DFT results

- Ti<sub>10</sub>FeCo (I4/mmm): SevenNet-0 (machine-learned potential) (remark: without LO-TO splitting) maximum zone-center phonon frequency (no LO-TO splitting) 218 1/cm
- CrIr<sub>3</sub>Rh<sub>2</sub> (Amm2): MACE-MPA-0 (machine-learned potential) (remark: without LO-TO splitting) maximum zone-center phonon frequency (no LO-TO splitting) 259 1/cm
- SrCa<sub>3</sub>Au<sub>4</sub> (P3m1): GGA-PBEsol (remark: without LO-TO splitting) maximum zone-center phonon frequency (no LO-TO splitting) 218 1/cm
- carbon bisulfide (CS<sub>2</sub>) (P4<sub>2</sub>/mnm), +0.75% biaxial strain in the (001) plane: PET-OMAD-S+D3(BJ) (machine-learned potential) (remark: doubtful: it relaxed to a cell whose proportions differ from the given one's by over 8%; without LO-TO splitting) maximum zone-center phonon frequency (no LO-TO splitting) 1514 1/cm [observed: unstrained CS2 (Cmce): highest zone-centre phonon = 1530 cm⁻¹ (ATR infrared)]
- ferruccite (sodium borofluoride), -1.2% uniaxial strain along [001]: GGA-PBEsol (remark: without LO-TO splitting) maximum zone-center phonon frequency (no LO-TO splitting) 1085 1/cm
- K<sub>2</sub>NaFeBr<sub>6</sub> (Fm-3m): GGA-PBEsol (remark: not the ground state; without LO-TO splitting) maximum zone-center phonon frequency (no LO-TO splitting) 187 1/cm
- cubic Laves phase PuAl<sub>2</sub>: MACE-MPA-0 (machine-learned potential) (remark: not the ground state; without LO-TO splitting) maximum zone-center phonon frequency (no LO-TO splitting) 330 1/cm
- Co6AlGaSi4 (P6/mmm): PET-OMat-S (machine-learned potential) (remark: without LO-TO splitting) maximum zone-center phonon frequency (no LO-TO splitting) 470 1/cm
- MgZnSSe (R3m), +2% biaxial strain in the (10-10) plane, other dimensions held: GGA-PBEsol (remark: without LO-TO splitting) maximum zone-center phonon frequency (no LO-TO splitting) 324 1/cm
- Hf<sub>2</sub>ZrFe<sub>4</sub>Ge<sub>4</sub> (Immm): MACE-MPA-0 (machine-learned potential) (remark: without LO-TO splitting) maximum zone-center phonon frequency (no LO-TO splitting) 267 1/cm
- ScInGaAlS<sub>6</sub> (R3): GGA-PBEsol (remark: without LO-TO splitting) maximum zone-center phonon frequency (no LO-TO splitting) 341 1/cm
- NiIrPt<sub>4</sub>Al<sub>8</sub> (P2/m): PET-OMat-S (machine-learned potential) (remark: without LO-TO splitting) maximum zone-center phonon frequency (no LO-TO splitting) 394 1/cm
- NbV<sub>4</sub>Co (F-43m): r²SCAN (remark: doubtful; without LO-TO splitting) maximum zone-center phonon frequency (no LO-TO splitting) 410 1/cm
- BaOsSbO<sub>6</sub> (P312): SevenNet-0 (machine-learned potential) (remark: without LO-TO splitting) maximum zone-center phonon frequency (no LO-TO splitting) 610 1/cm
- ZrV2C2 (Immm): MACE-MPA-0 (machine-learned potential) (remark: without LO-TO splitting) maximum zone-center phonon frequency (no LO-TO splitting) 592 1/cm
- trizinc dinitride (Zn<sub>3</sub>N<sub>2</sub>) (C2/m): MACE-MPA-0 (machine-learned potential) (remark: without LO-TO splitting) maximum zone-center phonon frequency (no LO-TO splitting) 518 1/cm
- Mn<sub>5</sub>Rh (P4/mmm): GGA-PBEsol (remark: without LO-TO splitting) maximum zone-center phonon frequency (no LO-TO splitting) 266 1/cm
- Mg<sub>3</sub>CdF<sub>8</sub> (Cmmm), -1.5% biaxial strain in the (100) plane: GGA-PBEsol (remark: without LO-TO splitting) maximum zone-center phonon frequency (no LO-TO splitting) 541 1/cm
- In<sub>4</sub>GaSb<sub>4</sub>As (I-4m2): GGA-PBEsol (remark: without LO-TO splitting) maximum zone-center phonon frequency (no LO-TO splitting) 205 1/cm
- MgIn<sub>2</sub> (I4/mmm): MACE-MPA-0 (machine-learned potential) (remark: without LO-TO splitting) maximum zone-center phonon frequency (no LO-TO splitting) 173 1/cm
- CoNiCu (P3m1): EAM (force field) (remark: without LO-TO splitting) maximum zone-center phonon frequency (no LO-TO splitting) 271 1/cm
- Y<sub>6</sub>ScAlN<sub>8</sub> (P2/m): PET-OMAD-S (machine-learned potential) (remark: without LO-TO splitting) maximum zone-center phonon frequency (no LO-TO splitting) 605 1/cm
- IrCuAl6 (P-6m2): PET-OMat-S (machine-learned potential) (remark: without LO-TO splitting) maximum zone-center phonon frequency (no LO-TO splitting) 378 1/cm
- BiHBrI (P3m1): SevenNet-0+D3(BJ) (machine-learned potential) (remark: without LO-TO splitting) maximum zone-center phonon frequency (no LO-TO splitting) 740 1/cm
- In<sub>6</sub>AlP<sub>7</sub> (R3m): PET-OMAD-S (machine-learned potential) (remark: without LO-TO splitting) maximum zone-center phonon frequency (no LO-TO splitting) 427 1/cm
- NaCoC<sub>4</sub>O<sub>4</sub> (I-4m2): PET-OMat-S (machine-learned potential) (remark: without LO-TO splitting) maximum zone-center phonon frequency (no LO-TO splitting) 1993 1/cm
- Fe<sub>2</sub>Co<sub>2</sub>Ni<sub>3</sub> (Cmmm): EAM (force field) (remark: without LO-TO splitting) maximum zone-center phonon frequency (no LO-TO splitting) 335 1/cm
- Hf<sub>3</sub>Zr<sub>3</sub>GaBi<sub>2</sub> (P-62m): MACE-MPA-0 (machine-learned potential) (remark: without LO-TO splitting) maximum zone-center phonon frequency (no LO-TO splitting) 210 1/cm
- Be<sub>4</sub>FePb (F-43m): PET-OMat-S (machine-learned potential) (remark: without LO-TO splitting) maximum zone-center phonon frequency (no LO-TO splitting) 665 1/cm
- InScAl2N4 (P3m1), on the lattice of InGaAl2N4: GGA-PBEsol (remark: without LO-TO splitting) maximum zone-center phonon frequency (no LO-TO splitting) 806 1/cm
- LaCsSeTe (R3m): PET-OMat-S (machine-learned potential) (remark: without LO-TO splitting) maximum zone-center phonon frequency (no LO-TO splitting) 145 1/cm
- MoWO<sub>6</sub> (P4mm), -2% biaxial strain in the (001) plane: PET-MAD-S 1.6 (machine-learned potential) (remark: without LO-TO splitting) maximum zone-center phonon frequency (no LO-TO splitting) 1060 1/cm